First-principles data

KFe2As2 (I4/mmm) by DFT (PBEsol) => lattice constant a 3.688 Å, lattice constant c 13.86 Å, density 5.296 g/cm³, mean distance to the nearest neighbour 2.513 Å [lab value: a = 3.842, c = 13.861 Å (ThCr2Si2 type, X-ray diffraction)]
6H-Ta$_2$Ba$_4$O$_9$ (P6$_3$/m, hexagonal), (0001) plane strained biaxially by -1.2% by DFT (PBEsol) => lattice constant a 5.974 Å, lattice constant c 16.66 Å, density 6.805 g/cm³, mean distance to the nearest neighbour 2.140 Å, shortest distance from Ba to its first shell of neighbours 2.603 Å, longest distance from Ba to its first shell of neighbours 3.271 Å [lab value: unstrained Ta2Ba4O9 (P63/m): a = 6.189, c = 16.128 Å (diffraction)]
cubic BST50 (Fm$\bar{3}$m, cubic), uniaxial strain ε = -3% along [111] by DFT (PBEsol) => lattice constant a 7.845 Å, density 5.737 g/cm³, mean distance to the nearest neighbour 2.117 Å, shortest distance from Sr to its first shell of neighbours 2.739 Å, longest distance from Sr to its first shell of neighbours 2.808 Å, mean transverse strain 0.728 %
Sn2Pt2S7Se (P3m1), -1.5% biaxial strain in the (0001) plane by PBE+D3(BJ) => lattice constant a 3.580 Å, lattice constant c 21.84 Å, density 6.378 g/cm³, mean distance to the nearest neighbour 2.485 Å, shortest distance from Sn to its first shell of neighbours 2.558 Å, longest distance from Sn to its first shell of neighbours 2.660 Å
gamma-Nb4N3 (I4/mmm), -1.5% biaxial strain in the (110) plane by DFT (PBE) => lattice constant a 4.394 Å, lattice constant c 8.521 Å, density 8.354 g/cm³, mean distance to the nearest neighbour 2.151 Å, shortest distance from N to its first shell of neighbours 2.130 Å, longest distance from N to its first shell of neighbours 2.197 Å [lab value: unstrained Nb4N3 (γ, I4/mmm): a = 4.386, c = 8.683 Å; unstrained NbN0.75 (alloy, γ, I4/mmm): density 8.32 g/cm³ (pycnometric)]
hexagonal MoWS$_4$ (P$\bar{6}$m2, hexagonal) by PBE+D3(BJ) => lattice constant a 3.151 Å, lattice constant c 12.10 Å, density 6.512 g/cm³, mean distance to the nearest neighbour 2.403 Å, shortest distance from Mo to its first shell of neighbours 2.399 Å, longest distance from Mo to its first shell of neighbours 2.399 Å
trigonal TaSiC$_2$ (P3m1, trigonal) by DFT (PBE) => lattice constant a 3.224 Å, lattice constant c 16.48 Å, density 7.824 g/cm³, mean distance to the nearest neighbour 1.974 Å
EuPt2As2 (P4/nmm) by PBE+U => lattice constant a 4.517 Å, lattice constant c 9.930 Å
hexagonal W$_5$Ge$_3$ (P6$_3$/mcm, hexagonal) by DFT (PBEsol) => lattice constant a 7.365 Å, lattice constant c 5.144 Å, density 15.63 g/cm³, mean distance to the nearest neighbour 2.549 Å, shortest distance from W to its first shell of neighbours 2.542 Å, longest distance from W to its first shell of neighbours 3.202 Å
zinc-blende indium phosphide (F$\bar{4}$3m, cubic) by r2SCAN meta-GGA => lattice constant a 5.905 Å, density 4.703 g/cm³, mean distance to the nearest neighbour 2.557 Å, shortest distance from P to its first shell of neighbours 2.557 Å, longest distance from P to its first shell of neighbours 2.557 Å [lab value: a = 5.869 Å (sphalerite, 291.15 K), density 4.8 g/cm³ (given as specific gravity)]
berlinite AlPO4 (P3121) by DFT (PBE) => lattice constant a 5.058 Å, lattice constant c 11.18 Å, density 2.453 g/cm³, mean distance to the nearest neighbour 1.585 Å, shortest distance from P to its first shell of neighbours 1.549 Å, longest distance from P to its first shell of neighbours 1.551 Å [lab value: a = 4.942 Å (berlinite, 298 K, X-ray diffraction), density 2.56 g/cm³ (berlinite)]
monoclinic AlGa$_3$N$_4$ (Pm, monoclinic), Pm-ordered, unlike-pair fraction 38% by DFT (PBEsol) => lattice constant a 5.476 Å, lattice constant b 3.164 Å, lattice constant c 10.28 Å, density 5.446 g/cm³, mean distance to the nearest neighbour 1.922 Å, β of the conventional cell 90.01 °
orthorhombic GeMoO$_5$ (Pmn2$_1$, orthorhombic), uniaxial strain ε = -1.5% along [010] by DFT (PBEsol) => lattice constant a 3.717 Å, lattice constant b 3.630 Å, lattice constant c 12.55 Å, density 4.873 g/cm³, mean distance to the nearest neighbour 1.835 Å, shortest distance from Ge to its first shell of neighbours 1.815 Å
rhombohedral FeAuSe$_2$ (R3m, rhombohedral) by DFT (PBE) => lattice constant a 4.102 Å, lattice constant c 19.77 Å, density 7.102 g/cm³, mean distance to the nearest neighbour 2.424 Å
Pb2SbTaO6 (Amm2) by DFT (PBEsol) => lattice constant a 8.132 Å, lattice constant b 6.181 Å, lattice constant c 6.118 Å, density 8.780 g/cm³, mean distance to the nearest neighbour 2.064 Å
orthorhombic Ta$_3$Hf$_4$ (Imm2, orthorhombic), pressure: 6 GPa by DFT-LDA => lattice constant a 2.826 Å, lattice constant b 4.618 Å, lattice constant c 19.82 Å, density 16.14 g/cm³, mean distance to the nearest neighbour 2.780 Å, shortest distance from Hf to its first shell of neighbours 2.761 Å